{"compound": "NbO12Ti5", "space_group": "C2/m", "method": "r2SCAN, quasi-harmonic to first order", "α_c (300 K, r²SCAN) [10⁻⁶/K]": 10.4}
{"compound": "ferroelectric LN", "space_group": "R3c", "method": "r2SCAN+rVV10, quasi-harmonic to first order", "α_c (300 K, r²SCAN) [10⁻⁶/K]": 5.6, "experiment": "linear thermal expansion coefficient = 2.877 10⁻⁶/K (along c, 303.15 to 767.15 K)"}
{"compound": "AlPtSc", "space_group": "Pnma", "method": "r2SCAN, quasi-harmonic to first order", "α_c (300 K, r²SCAN) [10⁻⁶/K]": 10.0}